According to DFT-r2SCAN, GdScBi [I4/mmm, #139] has a volume of 28 Å³/atom.
According to DFT-r2SCAN, Sc3Ru3SiAs2 [P-62m] has a volume of 16 Å³/atom.
According to r2SCAN+rVV10, SrHgSnS4 [Ama2, #40] has a volume of 26 Å³/atom.
At the r2SCAN+D3 level, Lu2Al2C3 [R-3m, #166] shows a volume of 13 Å³/atom.
According to DFT-r2SCAN, MgTiCo4B4 [P4/mmm, #123] has a volume of 10 Å³/atom.
According to DFT-r2SCAN, Li2MnScO4 [P-1] has a volume of 9 Å³/atom.
According to DFT-r2SCAN, GdMg4Cu2Cd [Immm, #71] has a volume of 20 Å³/atom.
According to r2SCAN+D3, OH2SCl4 [P1] has a volume of 20 Å³/atom.
According to DFT-PBE, KRhO2 [R-3m, #166] has a volume of 13 Å³/atom.
At the optB86b-vdW level, Cd(NH3)I2 [R3m] shows a volume of 24 Å³/atom.
According to DFT-HSE06, calcite-type ScBO3 [R-3c] has a volume of 10 Å³/atom. Experiment gives ScBO3 (R-3c) a volume of 9.93 Å³/atom (diffraction).
At the DFT-r2SCAN level, LaSnF7 [Pmmn] shows a volume of 14 Å³/atom.
At the rev-vdW-DF2 level, CsAs4O6F [P1] shows a volume of 18 Å³/atom.
At the DFT-r2SCAN level, sodium nitrate [P-1, #2] shows a volume of 13 Å³/atom. As measured, NaNO3 (R-3c) has a volume of 12.69 Å³/atom (diffraction).
According to DFT-r2SCAN, MgV2Rh4Pd5 [P4/mmm] has a volume of 14 Å³/atom.
At the DFT-PBE level, Na2LiAs [Cmcm] shows a volume of 23 Å³/atom.
According to DFT-r2SCAN, RbLa2CuS4 [Cmcm] has a volume of 27 Å³/atom.
According to r2SCAN+rVV10, Ni2MnS3 [P-3m1, #164] has a volume of 16 Å³/atom.
According to r2SCANh, TaMoO4 [P2/c, #13] has a volume of 12 Å³/atom.
At the DFT-r2SCAN level, Cr2NbWO8 [Cmmm, #65] shows a volume of 11 Å³/atom.
At the r2SCAN+rVV10 level, Sr(OH)2 [Cm] shows a volume of 13 Å³/atom.
According to r2SCAN+rVV10, HfTaNbO7 [P1, #1] (non-spin-polarized) has a volume of 10 Å³/atom.
At the DFT-r2SCAN level, Ag3CuF6 [P4/mnc, #128] shows a volume of 13 Å³/atom.
At the r2SCAN+rVV10 level, AgV3Se6 [P-31m, #162] shows a volume of 21 Å³/atom.
According to r2SCANh, Be7B26 [P1, #1] has a volume of 7 Å³/atom.
At the r2SCAN+rVV10 level, Ca7N [P-3m1, #164] shows a volume of 34 Å³/atom.
At the DFT-r2SCAN level, yttrium scandate [R3c, #161] shows a volume of 13 Å³/atom.
According to DFT-r2SCAN, potassium dicyanamide [C2, #5] has a volume of 19 Å³/atom. As measured, KC2N3 (P21/c) has a volume of 15.18 Å³/atom (diffraction).
At the r2SCAN+rVV10 level, Rb2CrMnAs2 [Pccm] shows a volume of 26 Å³/atom.
At the DFT-HSE06 level, Na2YCuSe3 [P63/mmc] shows a volume of 23 Å³/atom.
At the DFT-HSE06 level, Li2AgBi [F-43m, #216] shows a volume of 20 Å³/atom. In the lab, it shows a volume of 19.10 Å³/atom (diffraction).
At the DFT-r2SCAN level, Pt2VGa [I4/mmm] shows a volume of 15 Å³/atom.